Computed values

crystal  space group  case  theory  remark  result  experiment
monoclinic Ag3 Cu3 Sn2  Pm  Cd_Ag (site 1 of 3), 8.33% Cd doping  DFT (PBEsol)  -  DOS within ~0.4 eV of EF 0.256 states/eV per atom  -
lautite (CuAsS)  Pnma  -  LAK  -  DOS within ~0.4 eV of EF 0.052 states/eV per atom  -
Ti2Sn2S5Te3  Pm  Cl substituting for S (site 4 of 5), 10% Cl  DFT (LDA)  -  DOS within ~0.4 eV of EF 0.369 states/eV per atom  -
monoclinic Mo1 Te4 Zr1  P2₁/m  -  DFT (r2SCAN)  -  DOS within ~0.4 eV of EF 0.365 states/eV per atom  -
NbW2Mo  C2/m  -  DFT (PBE)  -  DOS within ~0.4 eV of EF 0.472 states/eV per atom  -
orthorhombic Al3 Ni1  Pnma  -  optB88-vdW  -  DOS within ~0.4 eV of EF 0.273 states/eV per atom  -
rhombohedral Al2 Nb1 Ru4 Ti1  R-3m  Sn_Al, substitution level 1/8  DFT (PBE)  doubtful  DOS within ~0.4 eV of EF 0.378 states/eV per atom  -
ullmannite-type PdSbSe  -  S_Se, substitution level 1/8  PW91  -  DOS within ~0.4 eV of EF 0.382 states/eV per atom  -
B2 FeCo  Pm-3m  -  DFT (PBEsol)  doubtful  DOS within ~0.4 eV of EF 0.669 states/eV per atom; spin polarisation of the electronic states near the Fermi level -55.33 %  -
orthorhombic C4 Nb1 Ta2 V1  Pmm2  -  DFT (LDA)  -  DOS within ~0.4 eV of EF 0.430 states/eV per atom  -
rhombohedral Mo3 Ta3 W1  R3m  Nb_Ta (site 3 of 3), biaxial ε∥ = -2.25% on (0001), doping level 1/12  r²SCAN+rVV10  -  DOS within ~0.4 eV of EF 0.471 states/eV per atom  -
hexagonal Mo1 N2 Nb1  P-6m2  neutral V_Nb, 48 atoms per supercell  DFT (PBEsol)  -  DOS within ~0.4 eV of EF 0.463 states/eV per atom  -
rhombohedral As1 In2 N1  R3m  -  vdW-DF-cx  -  DOS within ~0.4 eV of EF 0.191 states/eV per atom  -
CSi3  R3m  P substituting for Si (next to 3 C), 1 in 21  DFT (PBE)  doubtful  DOS within ~0.4 eV of EF 0.155 states/eV per atom  -
cubic Ni1 Sb1 Se1  P2₁3  neutral Se_Ni, 24 atoms per supercell  DFT (PBE)  -  DOS within ~0.4 eV of EF 0.446 states/eV per atom  -
orthorhombic ordered Si₀.₅Sn₀.₅  Ama2  neutral Hᵢ, 48 atoms per supercell  DFT (r2SCAN)  -  DOS within ~0.4 eV of EF 0.332 states/eV per atom  -
monoclinic As2 B1 In4 Sb3  Cm  neutral In_As (site 2 of 2), 30 atoms per supercell  DFT (PBE)  -  DOS within ~0.4 eV of EF 0.240 states/eV per atom  -
Ti3MoAl8  Amm2  neutral Ti vacancy (site 3 of 3), 36-atom cell  DFT (LDA)  -  DOS within ~0.4 eV of EF 0.523 states/eV per atom  -
monoclinic Al3 Ti1  C2/m  Na_Ti, substitution level 1/8  DFT (PBE)  -  DOS within ~0.4 eV of EF 0.362 states/eV per atom  -
fcc Co  -  -  DFT (LDA)  -  DOS within ~0.4 eV of EF 1.240 states/eV per atom; spin polarisation of the electronic states near the Fermi level -45.17 %; largest on-site spin moment 1.610 μB  Co (cubic close-packed (fcc), nanocrystalline, Fm-3m): ordered moment 1.8 μB (film, 21.6 nm, for Co, 300 K, SQUID magnetometry)
Sn2Si3C4Ge  Cm  neutral Ge-on-Sn antisite (next to 3 C and 1 Ge), 30-atom cell  DFT (PBE)  -  DOS within ~0.4 eV of EF 0.141 states/eV per atom  -
Hf4Ta2In5  C2/c  -  DFT (r2SCAN)  -  DOS within ~0.4 eV of EF 0.759 states/eV per atom  -
hexagonal Mo1 N1  P6₃/mmc  neutral Oᵢ, 32 atoms per supercell  DFT (PBE)  -  DOS within ~0.4 eV of EF 0.377 states/eV per atom  -
Hf2S2TeSe  P3m1  neutral S vacancy (site 2 of 4), 36-atom cell  optB88-vdW  doubtful  DOS within ~0.4 eV of EF 0.253 states/eV per atom  -